First-principles data

In experiments on C8H10N2O6 (P1) at ambient pressure, the volume is 9.63 Å³/atom (293 K, diffraction). We ran rVV10 on C8H10N2O6 [No. 1] (at p = 3 GPa) and found that its volume is 7.9 Å3/atom.

When Zr3MoSe6 [No. 148] is calculated with N12, the volume is 20.9 Å3/atom.

When Sn4CdSe2Te3 [R3m] is calculated with DFT-r2SCAN, the a-axis lattice constant is 4.372 angstrom, the c-axis length is 53.50 angstrom, the ρ_calc is 6.344 g cm⁻³ and the ⟨dNN⟩ is 3.012 angstrom.

In experiments on MgTa2O6 (P42/mnm), the optical gap is 4.28 eV (at an unstated temperature, from the absorption edge in transmission, on a single crystal). When MgTa2O6 [No. 136] (uniaxial [110] strain of +3%, laterally clamped) is calculated with DD-RSH-CAM, the calculated min. direct gap is 5.366 eV.

When ZrGeO4 [I41/a] (-0.5% biaxial strain in the (001) plane) is calculated with DFT-r2SCAN, the electron band mass is 1.00 mₑ.

When wurtzite-stannite Ag2HgSnSe4 (under uniaxial strain of -1% in the [001] direction) is calculated with SOGGA, the E_strained − E_unstrained is 0.486 meV atom⁻¹ and the applied uniaxial stress (σ > 0 for tension) is -0.570 GPa.

Experiment gives unstrained Co0.25Pt0.75 (Pm-3m) a saturation moment per atom of 0.61 μB. When CoPt3 [Pm-3m] (-1% uniaxial strain along [001]) is calculated with LDA+SOC, the net magnetization is 0.63 Bohr magnetons per atom.

We ran HSE06+D3(BJ) on C2N2O2Se [No. 62] (at p = 1 GPa) and found that its electron band mass is 2.02 mₑ.